DFT results

According to revPBE, In2NiCo (P4/mmm) has a net magnetic moment μ of 0.2 μB per atom.
At the PBE level, ilmenite CoTiO3 (remark: doubtful) shows a net magnetic moment μ of 0.6 μB per atom.
At the PBEsol level, the (10-10) surface of RuCo (P-3m1) (4.6 Å film) shows a net magnetic moment μ of 0.9 μB per atom.
According to PBE+D3(BJ), a nanosheet of VAsBr (P3m1) (1-layer) (remark: doubtful) has a net magnetic moment μ of 0.3 μB per atom.
At the r2SCAN level, the (010) surface of NbTiO4 (Pnc2) (slab thickness = 4.7 Å) shows a net magnetic moment μ of 0.2 μB per atom.
At the PBEsol level, the (111) surface of face-centered cubic Ni (slab thickness = 6.0 Å) shows a net magnetic moment μ of 0.7 μB per atom.
At the LAK level, FeCoNi2B2 (Fmm2) shows a net magnetic moment μ of 0.8 μB per atom.
According to PBEsol, the (100) surface of TaCrO4 (Pmn21) (slab thickness = 4.5 Å) has a net magnetic moment μ of 0.5 μB per atom.
At the PBEsol level, the (11-20) surface of PtCo (R-3m) (slab thickness = 5.3 Å) shows a net magnetic moment μ of 1.1 μB per atom.
At the PBE level, In2YGdO6 (Cm) shows a net magnetic moment μ of 0.7 μB per atom.
At the PBE level, the (110) surface of NiCoB (Fmmm) (slab thickness = 3.6 Å) shows a net magnetic moment μ of 0.4 μB per atom.
According to r2SCAN, FeNi (R-3m) has a net magnetic moment μ of 1.8 μB per atom. Experimentally, FeNi (alloy, Fm-3m) has a saturation moment per atom of 1.64 μB (magnetic induction).